Simulation summary

MgCd2HgS4 (I-42m) (ε_biax = +1% in the (001) plane) was studied in r²SCAN+D4, where its calculated band gap equals 1.55 eV.
Within HSE06, W3Nb (Pmm2) is found to have a calculated band gap of 0.00 eV.
Within LDA, InSbSSe2 (P3m1) is found to have a calculated band gap of 0.35 eV.
Within evGW0@r²SCAN, Rb2SF4Cl2 (I4/mmm) (on the lattice of Cs2SF4Cl2) is found to have a calculated band gap of 5.20 eV.
Na2ThBr6 (P-31m) was studied in r²SCAN+D3(BJ), where its calculated band gap equals 4.43 eV.
Cu2CrS4 (P-42m) was studied in SCAN0, where its calculated band gap equals 2.06 eV.
Within HSE06, TlAuI2 (C2/m) (+0.5% uniaxial strain along [001]) is found to have a calculated band gap of 2.43 eV.
Within HSE06, Rb2Au2Se3S (Amm2) is found to have a calculated band gap of 1.93 eV.
Ti3Ga (Cmcm) (using the Ti3Si cell parameters) was studied in r²SCAN+rVV10, where its calculated band gap equals 0.00 eV.
Within r2SCAN, HfWSi (Pnma) is found to have a calculated band gap of 0.00 eV.
Within revM11, BaSiSe3 (C2/m) is found to have a calculated band gap of 7.82 eV.
Within rSCAN, Ba2GeTe2F2 (P-4m2) is found to have a calculated band gap of 0.93 eV.
Measurements on AgAlO2 (3-layer polytype, R-3m) at ambient pressure find a band gap of 3.2 eV (powder, diffuse reflectance). 3R-AgAlO2 (1.5 GPa) was studied in r2SCAN, where its calculated band gap equals 1.89 eV.
Within HSE03, K2PdH6 (Fm-3m) is found to have a calculated band gap of 4.17 eV.
ZrSe2S6 (C2/m) was studied in HSE06+D3(BJ), where its calculated band gap equals 1.28 eV.
Within AM05, Mg2YCo2 (I4/mmm) is found to have a calculated band gap of 0.00 eV.
Within PBEsol, In4S2TeSe3 (P1) is found to have a calculated band gap of 0.75 eV.
Within HSE06, LiLuC (F-43m) is found to have a calculated band gap of 1.50 eV.
Within HSE06, K2MoCl4Br2 (I4/mmm) is found to have a calculated band gap of 1.35 eV.
ZnSiSb2 (I-42d) (+1% biaxial strain in the (100) plane) was studied in optB88-vdW (remark: doubtful: the gap is so narrow that the bands may be crossed or inverted), where its calculated band gap equals 0.14 eV.
YAuSe2 (C2/m) was studied in HSE06, where its calculated band gap equals 2.48 eV.
GeSb4Se7 (P-3m1) ([1-100]–[0001] shear strain: +4.5%) was studied in HISS, where its calculated band gap equals 0.47 eV.
When AgAlS2 (chalcopyrite, I-42d) at ambient pressure is measured, the band gap is 3.13 eV. Within HSE06, AgAlS2 (P-4m2) (0.5 GPa) is found to have a calculated band gap of 2.72 eV.
Within HSE06+D3(BJ), TiTeHBr (R3m) is found to have a calculated band gap of 1.61 eV.
Within r2SCAN, ScIn2N3 (Immm) is found to have a calculated band gap of 1.26 eV.
Within HSE06, InGaAl4N3P3 (Cm) (-1.5% uniaxial deformation along [100]) is found to have a calculated band gap of 1.18 eV.
Hf2S3Se (Pm) (-1.5% biaxial strain in the (100) plane) was studied in HLE17, where its calculated band gap equals 0.98 eV.
Within r²SCAN-L, Mg2PbS3 (P-3m1) is found to have a calculated band gap of 1.41 eV.
Within r²SCAN+D3(BJ), SeOF2 (Pca2_1) (4 GPa) is found to have a calculated band gap of 4.12 eV.
In experiments on Cu2HgGeS4 (high-temperature orthorhombic, Pmn21), the band gap is 1.6 eV. stannite Cu2HgGeS4 (I-42m) was studied in PBE0, where its calculated band gap equals 1.88 eV.
PbHgS2 (P3m1) was studied in HSE12, where its calculated band gap equals 1.54 eV.
Ca5B3O9F (Cm) (at 8 GPa) was studied in WC, where its calculated band gap equals 4.58 eV.